With DFT (LDA), we obtain for TiNiGe2Si2 (No. 5) (at 20 GPa) a volume of 12.2 Å³/atom.
Measurements on VN (Fm-3m) find a formation enthalpy of -217.2 kJ/mol (298 K). Calculations on rock-salt VN (Fm-3m) with rSCAN yield a formation enthalpy of -1.19 eV per atom.
Calculations on ScInN2 (No. 156) with DFT-PBE yield a calculated bandgap of 1.20 eV.
In experiments on FeTa2O6 (P42/mnm), the volume is 11.58 Å³/atom (diffraction). With DFT-r2SCAN, we obtain for ferrotapiolite (FeTa2O6) (spin polarization neglected) a volume of 11.0 Å³/atom.
Calculations on W3Mo4 (No. 160) with PET-OMat-S (machine-learned potential) yield a volume of 16.4 Å³/atom.
With PW91, we obtain for Mg14MoGa (No. 38) a DOS within ~0.4 eV of E_F of 0.552 states/eV per atom.
With DFT-PBEsol, we obtain for PbSi3C3Sn (No. 156) (at the lattice parameters of GeSi3C3Sn) a mean nearest-neighbour distance of 1.971 Å and an average distance from the Pb site to its 4 nearest neighbors of 2.553 Å.
When Hg3S2Cl2 (I213) at ambient pressure is measured, the volume is 25.52 Å³/atom (diffraction). Calculations on corderoite (Hg3S2Cl2) (I213) (at 4 GPa) with AM05 yield a volume of 23.4 Å³/atom.